First-principles data

Crystal  Space group  measured  Functional  Computed band-gap energy [eV]
KBa$_3$MgSb$_3$  Pm  -  HSE  1.38
TaOs  P4/mmm  TaOs (phase not stated): band gap 0 eV (a metal, no gap)  r²SCAN  0.00
AgI2  R-3m  -  HSE  0.97
Cs$_2$HfO$_3$  Cmcm  -  G0W0 with spin-orbit coupling  6.22
CsAgCd$_2$Te$_3$  P4$_2$/mmc  -  HSE  0.91
NaAgHgO$_2$  I4mm  -  r²SCAN  0.00
antifluorite Li2S  Fm-3m  -  HSE  4.33
RbFe4Pa3O12  Amm2  -  r2SCAN+U  1.77
CaO (calcium oxide)  -  band gap 7.0 eV  GW (G0W0@r2SCAN)  6.45
VFe$_3$Ni$_4$  Cmmm  -  r2SCAN+rVV10  0.00
LiMnAs  P4/nmm  -  HSE  1.37
LiOH·H$_2$O  Pmn2$_1$  -  HSE  6.88
Cs$_2$MgAs$_2$  Ibam  -  HSE  0.74
Zn$_2$NCl  P$\bar{4}$m2  Zn2NCl (Pna21): band gap 3.21 eV  HSE  2.26
Cs$_2$CuNbSe$_4$  Fddd  -  GGA-PBE  1.38
NaLa$_2$TaO$_6$  I4/m  -  HSE  4.88